Hg2Be4S3Se3 (space group P3m1, no. 156); r²SCAN; directional harmonic mean hole mass ⟨1/mh*⟩⁻¹: 0.696 m0
K2BiRuO6 (space group Fm-3m, no. 225); TM; electronic DOS in a window of about ±0.2 eV centered on the Fermi energy: 0.545 states/eV per atom; DOS spin polarization near EF: 77.71 %; largest on-site spin moment: 0.792 Bohr magnetons
ZrTaSi (space group P4/nmm, no. 129); PET-OMAD-S (machine-learned potential) (remark: without LO-TO splitting); highest phonon wavenumber at q = 0 (without LO–TO splitting): 346 cm^-1
Ba3MgAg2 (space group P4/mmm); r²SCAN; V/N: 36 A^3/atom
SnHgS2 (space group R-3m, no. 166); HSE (remark: doubtful: it relaxed to a cell whose proportions differ from the given one's by over 8%); calculated VBM–CBM gap: 0.5 eV
MoNi3Zn2 (space group P4/mmm, no. 123); r²SCAN; c-axis resistivity–mean free path product: 11.58 10⁻¹⁶ Ω m²
Mg5PdAl (space group P4/mmm, no. 123), constrained to the Mg5PdIn lattice; r²SCAN; average nearest-neighbor distance ⟨dNN⟩: 2.823 Å; mean distance d_avg of the 12 nearest atoms from the Al site: 3.117 Å
Ta2PtTi3 (space group R-3m, no. 166); PET-OMat-S (machine-learned potential); V/N: 17 A^3/atom
Hg3GeO4 (space group P1); HSE06+D3(BJ); V/N: 18 A^3/atom
Mg2C3 (space group C2/m), +2.4% uniaxial strain along [001]; LDA; lowest Γ-point phonon frequency excluding acoustic modes (imaginary reported as negative): 233.4 cm^-1
BaMgPd2Zn2 (space group P-3m1, no. 164), +1% biaxial (11-20) strain at constant perpendicular cell length; GGA-PBEsol; electronic DOS in a window of about ±0.2 eV centered on the Fermi energy: 0.422 states/eV per atom; ΔE vs. the undeformed cell: 1.668 meV per atom; avg. in-plane stress (+ = tension): 1.213 GPa
TiPtAl (space group P63/mmc); GGA-PBEsol (remark: without LO-TO splitting); highest phonon wavenumber at q = 0 (without LO–TO splitting): 342 cm^-1
LaAu3Cu2 (space group P6/mmm, no. 191); GGA-PBEsol; resistivity–mean free path product in the basal plane: 15.88 10⁻¹⁶ Ω m²; c-axis resistivity–mean free path product: 7.004 10⁻¹⁶ Ω m²; VRH Poisson's ratio: 0.368; isotropic aggregate VP: 3.703 km s⁻¹; vt (polycrystal): 1.694 km s⁻¹; θD from elastic constants: 215.7 K
NaK2Br3 (space group I4/mmm); HSE; calculated VBM–CBM gap: 5.4 eV
SrO4Br2 (space group Ccce, no. 68), constrained to the SrO4Cl2 lattice; HSE06+D3; calculated VBM–CBM gap: 3.3 eV
PtSnSeS2 (space group C2/m, no. 12); r2SCAN+rVV10; lattice parameter a: 15.09 Å; b-axis lattice constant: 3.640 Å; unit cell dimension c: 9.592 Å; ρ_calc: 6.173 g/cm³; average nearest-neighbor distance ⟨dNN⟩: 2.388 Å; lattice parameter β (conventional cell): 111.1 °
Ba2MgSe2I2 (space group I4/mmm, no. 139), constrained to the Ba2MgS2I2 lattice; GGA-PBEsol (remark: without LO-TO splitting); highest phonon wavenumber at q = 0 (without LO–TO splitting): 379 cm^-1
ThOHI (space group R-3m, no. 166); r2SCAN+D4; directional harmonic mean hole mass ⟨1/mh*⟩⁻¹: 1.147 m0
CaCuSi3 (space group I4mm, no. 107), constrained to the CaPtSi3 lattice; HSE; electronic DOS in a window of about ±0.2 eV centered on the Fermi energy: 0.180 states/eV per atom
Sc2AlN3 (space group I4/mmm, no. 139); GGA-PBEsol (remark: without LO-TO splitting); highest phonon wavenumber at q = 0 (without LO–TO splitting): 709 cm^-1
ZrHfSe4 (space group C2/m, no. 12); r2SCAN-L (remark: doubtful: it includes the strain energy of another functional's geometry); formation enthalpy: -1.5 eV/atom
B20 NiSi (space group P213), +2.4% uniaxial strain along [111]; AM05; calculated VBM–CBM gap: 0.0 eV [measured: unstrained NiSi (Pnma): band gap = 0 eV (a metal, no gap)]
InAlO3 (space group Pmn21, no. 31); DD-PBE0; calculated smallest valence-to-conduction band gap at the same k-point: 4.961 eV
wolframite-type InVO4 (space group P2/c, no. 13), (001) plane strained biaxially by -3%; BEEF-vdW; ΔE vs. the undeformed cell: 17.48 meV per atom; avg. in-plane stress (+ = tension): -8.140 GPa